Computed values

| Formula | Space group | Case | Method | Remark | Calculated band gap [eV] | experiment |
|---|---|---|---|---|---|---|
| AuGaSe2 | P42/m | - | r2SCAN+SOC | - | 2.58 | - |
| Rh2Ni3 | Immm, orthorhombic | - | HSE06 | - | 0.00 | - |
| NaMoF6(001) | Fm-3m, cubic | 8.4 Å thin film | HSE06 | - | 2.24 | - |
| delafossite ScAgO2(11-20) | - | 9.6 Å thin film | r2SCAN | - | 2.51 | bulk ScAgO2 (R-3m): optical gap = 3.8 eV (powder, diffuse reflectance) |
| FeCo2Ni(11-20) | R3m, rhombohedral | 3.7 Å thin film | PBEsol | - | 0.00 | - |
| Ba2Ti3Se8(110) | C2/m, monoclinic | 6.6 Å thin film | r2SCAN | - | 0.84 | - |
| Ag3SiTe4 | Pmn21, orthorhombic | - | r2SCAN+SOC | - | 0.00 | - |
| vanadyl molybdate(010) | Cm, monoclinic | 7.4 Å thin film | HSE06 | - | 0.54 | bulk VMoO5 (P4/n): optical gap = 0.9 eV (direct allowed plot, lower of two edges, photoacoustic spectroscopy) |
| Ag2TaNbO6 | P4/mmm, tetragonal | - | evGW0@r2SCAN | - | 2.80 | - |
| Ti4C2SSe(11-20) | P-6m2, hexagonal | 6.4 Å thin film | r2SCAN | - | 0.00 | - |
| NbMoHf2O8 | C222 | - | HSE06 | - | 1.56 | - |
| TaVMoC2 | R3m | (11-20) surface, 6.0 Å film | r2SCAN | - | 0.00 | - |
| ordered AlP0.5Sb0.5(110) | I-42d, tetragonal | 10.3 Å thin film | HSE06 | - | 1.30 | - |
| half-Heusler ZrIrAs | F-43m | (110) surface, 17.2 Å film | HSE06 | - | 0.41 | - |
| DyY2PdIn5 | Amm2, orthorhombic | - | HSE06 | - | 0.00 | - |
| Ti4SnC2P(11-20) | P-6m2, hexagonal | 4.7 Å thin film | r2SCAN+D3(BJ)-ATM | - | 0.00 | - |
| YNi4Ga2Al(11-20) | R-3m, rhombohedral | 4.0 Å thin film | HSE06 | - | 0.00 | - |
| MgY2S3 | - | (100)-cut slab, slab thickness ca. 8 Å, Miller indices {110} in the underlying cubic lattice, Sc substitution at the outermost Y positions | r2SCAN | - | 0.00 | - |
| Ir4Co | - | (0001)-cut slab, slab thickness ca. 11 Å, Miller indices {111} in the underlying cubic lattice, Rh substitution at the outermost Ir positions | MS1 | - | 0.00 | - |
| Sr3AsSb(100) | Pmmn, orthorhombic | 9.5 Å thin film | HSEsol | - | 0.82 | - |
| Sc2Mn2SiGe | Pmn21, orthorhombic | - | r2SCAN | not the ground state | 0.00 | - |
| BaPd2InGe | P4/nmm, tetragonal | - | r2SCAN+D3(BJ)-ATM | - | 0.00 | - |
| Ti6CuGa2 | P-62m | (10-10) surface, 18.8 Å film | PBEsol | - | 0.00 | - |
| Zr2Ni3Ir | R-3m, rhombohedral | - | HSE06 | - | 0.00 | - |
| Na2ZnSiSe4 | I-4 | (100) surface, 6.7 Å film | PBEsol | - | 2.18 | - |
| In3Al2N2P3 | Imm2, orthorhombic | - | r2SCAN+D3(BJ) | - | 0.67 | - |
| ZrTiTe3(010) | P21/m, monoclinic | 9.5 Å thin film | HSE06 | - | 0.00 | - |
| Y3NiIn2Ga3 | P-62m | - | HISS | - | 0.00 | - |
| Hf2TiOs | P4/mmm, tetragonal | - | PBEsol | - | 0.00 | - |
| CdHg3SeS3 | R3m, rhombohedral | - | PBE0-1/3 | - | 1.83 | - |
| Rb2AgCl7(010) | C2/m, monoclinic | 10.3 Å thin film | HSE06 | - | 1.67 | - |
| ordered CdS0.75Se0.25(010) | C2/m, monoclinic | 7.7 Å thin film | BEEF-vdW | - | 0.30 | - |